Computed values

According to PBEsol, harmonic, germanium triphosphide (R-3m, rhombohedral) has a lowest optical phonon at Γ (negative if imaginary) by PBEsol of 101 cm⁻¹, a highest phonon at Γ without the LO shift by PBEsol of 388 cm⁻¹, a lowest phonon among the waves that double the cell (negative if imaginary) by PBEsol of 76 cm⁻¹, a most imaginary phonon (negative, or 0 if there is none) by PBEsol of 0 cm⁻¹, a top of the phonon spectrum by PBEsol of 417 cm⁻¹ and a mean phonon frequency by PBEsol of 240 cm⁻¹.

According to PBEsol, harmonic, Ge2C (I41/amd, tetragonal) (element: Ge) has a lowest optical phonon at Γ (negative if imaginary) by PBEsol of 54 cm⁻¹, a highest phonon at Γ without the LO shift by PBEsol of 593 cm⁻¹, a lowest phonon among the waves that double the cell (negative if imaginary) by PBEsol of 53 cm⁻¹, a most imaginary phonon (negative, or 0 if there is none) by PBEsol of 0 cm⁻¹, a top of the phonon spectrum by PBEsol of 598 cm⁻¹ and a mean phonon frequency by PBEsol of 316 cm⁻¹.

According to PBEsol, harmonic, Li2PtSb (F-43m, cubic) (element: Sb) has a lowest optical phonon at Γ (negative if imaginary) by PBEsol of 122 cm⁻¹, a highest phonon at Γ without the LO shift by PBEsol of 371 cm⁻¹, a lowest phonon among the waves that double the cell (negative if imaginary) by PBEsol of 37 cm⁻¹, a most imaginary phonon (negative, or 0 if there is none) by PBEsol of 0 cm⁻¹, a top of the phonon spectrum by PBEsol of 398 cm⁻¹ and a mean phonon frequency by PBEsol of 213 cm⁻¹.

According to PBEsol, harmonic, CsCaLaTe3 (Cmcm) (element: Cs) has a lowest optical phonon at Γ (negative if imaginary) by PBEsol of 18 cm⁻¹, a highest phonon at Γ without the LO shift by PBEsol of 234 cm⁻¹, a lowest phonon among the waves that double the cell (negative if imaginary) by PBEsol of 11 cm⁻¹, a most imaginary phonon (negative, or 0 if there is none) by PBEsol of 0 cm⁻¹, a top of the phonon spectrum by PBEsol of 235 cm⁻¹ and a mean phonon frequency by PBEsol of 92 cm⁻¹.

At the PBEsol, harmonic level, NaTcO3 (Pm-3m) shows a lowest optical phonon at Γ (negative if imaginary) by PBEsol of 123 cm⁻¹, a highest phonon at Γ without the LO shift by PBEsol of 664 cm⁻¹, a lowest phonon among the waves that double the cell (negative if imaginary) by PBEsol of -63 cm⁻¹, a most imaginary phonon (negative, or 0 if there is none) by PBEsol of -63 cm⁻¹, a top of the phonon spectrum by PBEsol of 800 cm⁻¹ and a frequency of the octahedra's tilt (negative if imaginary) by PBEsol of -61 cm⁻¹.

According to PBEsol, harmonic, MgRh2Al (Fm-3m, cubic) has a lowest optical phonon at Γ (negative if imaginary) by PBEsol of 194 cm⁻¹, a highest phonon at Γ without the LO shift by PBEsol of 346 cm⁻¹, a lowest phonon among the waves that double the cell (negative if imaginary) by PBEsol of 128 cm⁻¹, a most imaginary phonon (negative, or 0 if there is none) by PBEsol of 0 cm⁻¹, a top of the phonon spectrum by PBEsol of 378 cm⁻¹ and a mean phonon frequency by PBEsol of 230 cm⁻¹.

At the PBEsol, harmonic level, HfAuGa (F-43m, cubic) (element: Au) shows a lowest optical phonon at Γ (negative if imaginary) by PBEsol of 157 cm⁻¹, a highest phonon at Γ without the LO shift by PBEsol of 175 cm⁻¹, a lowest phonon among the waves that double the cell (negative if imaginary) by PBEsol of 64 cm⁻¹, a most imaginary phonon (negative, or 0 if there is none) by PBEsol of 0 cm⁻¹, a top of the phonon spectrum by PBEsol of 194 cm⁻¹ and a mean phonon frequency by PBEsol of 137 cm⁻¹.

According to PBEsol, harmonic, potassium tetraperoxoniobate (I-42m, tetragonal) has a lowest optical phonon at Γ (negative if imaginary) by PBEsol of 27 cm⁻¹, a highest phonon at Γ without the LO shift by PBEsol of 910 cm⁻¹, a lowest phonon among the waves that double the cell (negative if imaginary) by PBEsol of -24 cm⁻¹, a most imaginary phonon (negative, or 0 if there is none) by PBEsol of -24 cm⁻¹ and a top of the phonon spectrum by PBEsol of 910 cm⁻¹. In experiments on it, the highest zone-centre phonon is 840 cm⁻¹ (powder, room-temperature Raman).

According to PBEsol, harmonic, TiTaH4 (I41/amd) (element: H) has a lowest optical phonon at Γ (negative if imaginary) by PBEsol of 131 cm⁻¹, a highest phonon at Γ without the LO shift by PBEsol of 1478 cm⁻¹, a lowest phonon among the waves that double the cell (negative if imaginary) by PBEsol of 77 cm⁻¹, a most imaginary phonon (negative, or 0 if there is none) by PBEsol of 0 cm⁻¹, a top of the phonon spectrum by PBEsol of 1478 cm⁻¹ and a mean phonon frequency by PBEsol of 920 cm⁻¹.

According to PBEsol, harmonic, ZrMoC2 (R-3m, rhombohedral) has a lowest optical phonon at Γ (negative if imaginary) by PBEsol of 135 cm⁻¹, a highest phonon at Γ without the LO shift by PBEsol of 675 cm⁻¹, a lowest phonon among the waves that double the cell (negative if imaginary) by PBEsol of -90 cm⁻¹, a most imaginary phonon (negative, or 0 if there is none) by PBEsol of -90 cm⁻¹ and a top of the phonon spectrum by PBEsol of 675 cm⁻¹.

At the PBEsol, harmonic level, LiMn2FeO6 (R3, rhombohedral) shows a lowest optical phonon at Γ (negative if imaginary) by PBEsol of 221 cm⁻¹, a highest phonon at Γ without the LO shift by PBEsol of 664 cm⁻¹, a lowest phonon among the waves that double the cell (negative if imaginary) by PBEsol of 97 cm⁻¹, a most imaginary phonon (negative, or 0 if there is none) by PBEsol of 0 cm⁻¹, a top of the phonon spectrum by PBEsol of 665 cm⁻¹ and a mean phonon frequency by PBEsol of 395 cm⁻¹.

At the PBEsol, harmonic level, ErMg3 (Fm-3m, cubic) shows a lowest optical phonon at Γ (negative if imaginary) by PBEsol of 159 cm⁻¹, a highest phonon at Γ without the LO shift by PBEsol of 241 cm⁻¹, a lowest phonon among the waves that double the cell (negative if imaginary) by PBEsol of 47 cm⁻¹, a most imaginary phonon (negative, or 0 if there is none) by PBEsol of 0 cm⁻¹, a top of the phonon spectrum by PBEsol of 244 cm⁻¹ and a mean phonon frequency by PBEsol of 165 cm⁻¹.

According to PBEsol, harmonic, NaLiF2 (R-3m, rhombohedral) has a lowest optical phonon at Γ (negative if imaginary) by PBEsol of 185 cm⁻¹, a highest phonon at Γ without the LO shift by PBEsol of 459 cm⁻¹, a lowest phonon among the waves that double the cell (negative if imaginary) by PBEsol of 98 cm⁻¹, a most imaginary phonon (negative, or 0 if there is none) by PBEsol of 0 cm⁻¹, a top of the phonon spectrum by PBEsol of 562 cm⁻¹ and a mean phonon frequency by PBEsol of 256 cm⁻¹.

According to PBEsol, harmonic, La7Lu (Fm-3m) has a lowest optical phonon at Γ (negative if imaginary) by PBEsol of 27 cm⁻¹, a highest phonon at Γ without the LO shift by PBEsol of 99 cm⁻¹, a lowest phonon among the waves that double the cell (negative if imaginary) by PBEsol of 36 cm⁻¹, a most imaginary phonon (negative, or 0 if there is none) by PBEsol of 0 cm⁻¹, a top of the phonon spectrum by PBEsol of 99 cm⁻¹ and a mean phonon frequency by PBEsol of 62 cm⁻¹.

At the PBEsol, harmonic level, HgZnTe2 (P-4m2, tetragonal) (element: Te) shows a lowest optical phonon at Γ (negative if imaginary) by PBEsol of 31 cm⁻¹, a highest phonon at Γ without the LO shift by PBEsol of 172 cm⁻¹, a lowest phonon among the waves that double the cell (negative if imaginary) by PBEsol of 21 cm⁻¹, a most imaginary phonon (negative, or 0 if there is none) by PBEsol of 0 cm⁻¹, a top of the phonon spectrum by PBEsol of 183 cm⁻¹ and a mean phonon frequency by PBEsol of 104 cm⁻¹.

At the PBEsol, harmonic level, KGa2 (Imma, orthorhombic) shows a lowest optical phonon at Γ (negative if imaginary) by PBEsol of 62 cm⁻¹, a highest phonon at Γ without the LO shift by PBEsol of 171 cm⁻¹, a lowest phonon among the waves that double the cell (negative if imaginary) by PBEsol of 36 cm⁻¹, a most imaginary phonon (negative, or 0 if there is none) by PBEsol of 0 cm⁻¹, a top of the phonon spectrum by PBEsol of 183 cm⁻¹ and a mean phonon frequency by PBEsol of 114 cm⁻¹.

At the PBEsol, harmonic level, HfGe2 (Cmcm) (element: Ge) shows a lowest optical phonon at Γ (negative if imaginary) by PBEsol of 80 cm⁻¹, a highest phonon at Γ without the LO shift by PBEsol of 241 cm⁻¹, a lowest phonon among the waves that double the cell (negative if imaginary) by PBEsol of 52 cm⁻¹, a most imaginary phonon (negative, or 0 if there is none) by PBEsol of 0 cm⁻¹, a top of the phonon spectrum by PBEsol of 245 cm⁻¹ and a mean phonon frequency by PBEsol of 155 cm⁻¹.

At the PBEsol, harmonic level, Ba2ScSbO6 (Fm-3m, cubic) (element: Sb) shows a lowest optical phonon at Γ (negative if imaginary) by PBEsol of 102 cm⁻¹, a highest phonon at Γ without the LO shift by PBEsol of 740 cm⁻¹, a lowest phonon among the waves that double the cell (negative if imaginary) by PBEsol of 91 cm⁻¹, a most imaginary phonon (negative, or 0 if there is none) by PBEsol of 0 cm⁻¹, a top of the phonon spectrum by PBEsol of 740 cm⁻¹ and a mean phonon frequency by PBEsol of 302 cm⁻¹.

According to PBEsol, harmonic, KNaMg2F6 (R3, rhombohedral) has a lowest optical phonon at Γ (negative if imaginary) by PBEsol of 32 cm⁻¹, a highest phonon at Γ without the LO shift by PBEsol of 503 cm⁻¹, a lowest phonon among the waves that double the cell (negative if imaginary) by PBEsol of 45 cm⁻¹, a most imaginary phonon (negative, or 0 if there is none) by PBEsol of 0 cm⁻¹, a top of the phonon spectrum by PBEsol of 569 cm⁻¹ and a mean phonon frequency by PBEsol of 255 cm⁻¹.

At the PBEsol, harmonic level, Li2OsP2 (P4/mbm) shows a lowest optical phonon at Γ (negative if imaginary) by PBEsol of 102 cm⁻¹, a highest phonon at Γ without the LO shift by PBEsol of 496 cm⁻¹, a lowest phonon among the waves that double the cell (negative if imaginary) by PBEsol of -63 cm⁻¹, a most imaginary phonon (negative, or 0 if there is none) by PBEsol of -63 cm⁻¹ and a top of the phonon spectrum by PBEsol of 500 cm⁻¹.

According to PBEsol, harmonic, dolomite-type barium titanium borate (R-3, rhombohedral) has a lowest optical phonon at Γ (negative if imaginary) by PBEsol of 83 cm⁻¹, a highest phonon at Γ without the LO shift by PBEsol of 1220 cm⁻¹, a lowest phonon among the waves that double the cell (negative if imaginary) by PBEsol of 32 cm⁻¹, a most imaginary phonon (negative, or 0 if there is none) by PBEsol of 0 cm⁻¹, a top of the phonon spectrum by PBEsol of 1385 cm⁻¹ and a mean phonon frequency by PBEsol of 495 cm⁻¹.

At the PBEsol, harmonic level, NbSiSb (P4/nmm, tetragonal) (element: Sb) shows a lowest optical phonon at Γ (negative if imaginary) by PBEsol of 111 cm⁻¹, a highest phonon at Γ without the LO shift by PBEsol of 377 cm⁻¹, a lowest phonon among the waves that double the cell (negative if imaginary) by PBEsol of 71 cm⁻¹, a most imaginary phonon (negative, or 0 if there is none) by PBEsol of 0 cm⁻¹, a top of the phonon spectrum by PBEsol of 403 cm⁻¹ and a mean phonon frequency by PBEsol of 223 cm⁻¹.

According to PBEsol, harmonic, NaLuHg2O4 (Pmma) has a lowest optical phonon at Γ (negative if imaginary) by PBEsol of -3 cm⁻¹, a highest phonon at Γ without the LO shift by PBEsol of 743 cm⁻¹, a lowest phonon among the waves that double the cell (negative if imaginary) by PBEsol of 4 cm⁻¹ and a top of the phonon spectrum by PBEsol of 743 cm⁻¹.

According to PBEsol, harmonic, PdAuAl4 (I41/amd, tetragonal) has a lowest optical phonon at Γ (negative if imaginary) by PBEsol of 89 cm⁻¹, a highest phonon at Γ without the LO shift by PBEsol of 324 cm⁻¹, a lowest phonon among the waves that double the cell (negative if imaginary) by PBEsol of 56 cm⁻¹, a most imaginary phonon (negative, or 0 if there is none) by PBEsol of 0 cm⁻¹, a top of the phonon spectrum by PBEsol of 324 cm⁻¹ and a mean phonon frequency by PBEsol of 204 cm⁻¹.